First-principles data

LiPtF6 [R-3] by GGA-PBEsol => V/N 13 A^3/atom
rutile SnO2 [#136] by MACE-MPA-0+D3(BJ) (machine-learned potential) => V/N 12 A^3/atom; vs observed: volume 11.91 Å³/atom (diffraction)
BaNi2Si [R-3m] by r²SCAN => V/N 20 A^3/atom
PdPt3Ag2Ga2 intermetallic [#107] by r2SCAN+SOC => V/N 15 A^3/atom
indium gallium aluminum nitride (InGa3AlN5) [#44] by GGA-PBEsol => V/N 12 A^3/atom
Ag5In [P4/mmm] by r2SCAN+SOC => V/N 18 A^3/atom
molybdenum tungsten sulfide (MoWS4) [#187] by vdW-DF2 => V/N 20 A^3/atom
Ra2ZnTeO6 [#225] by HSE => V/N 14 A^3/atom
In3AlAs4 [R3m] by LDA => V/N 26 A^3/atom
Ga2Se2S [#8] by Hartree-Fock => V/N 29 A^3/atom
TaNi2As2 [P-3m1] by GGA-PBEsol => V/N 15 A^3/atom
KLuSe2 [P-3m1] by CAM-B3LYP => V/N 29 A^3/atom
bismuth tungsten oxide (Bi2WO6) [#41], P = 8 GPa by PET-OMat-S (machine-learned potential) => V/N 13 A^3/atom; vs observed: Bi2WO6 (Pca21) at ambient pressure: volume 13.53 Å³/atom (296 K, diffraction)
cesium silver bromide (CsAgBr2) [#166] by GGA-PBEsol => V/N 32 A^3/atom; vs observed: CsAgBr2 (Cmcm): volume 33.86 Å³/atom (diffraction)
S [#20] by LDA => V/N 22 A^3/atom; vs observed: S (Fddd): volume 25.78 Å³/atom (diffraction)
TiNiSi4 [R-3m] by PET-OMat-S (machine-learned potential) => V/N 15 A^3/atom
Sc3AsS2Se4 [#8] by BEEF-vdW => V/N 25 A^3/atom
Fe2CoGe [P4/mmm], -0.5% biaxial strain in the (100) plane by r2SCAN+rVV10 => V/N 12 A^3/atom
InAl3P3Sb [P3m1] by LDA => V/N 23 A^3/atom
B7N4As3 [I-4m2] by PET-OMat-S (machine-learned potential) => V/N 9 A^3/atom
Kr [#194], P = 1 GPa by LDA => V/N 34 A^3/atom
gold tantalum sulfide (Au3TaS4) [#215] by r²SCAN => V/N 26 A^3/atom
NbN [Fm-3m] by rev-vdW-DF2 => V/N 11 A^3/atom; vs observed: volume 10.50 Å³/atom (diffraction)
Ta2CrRu intermetallic [#123] by SevenNet-0 (machine-learned potential) => V/N 15 A^3/atom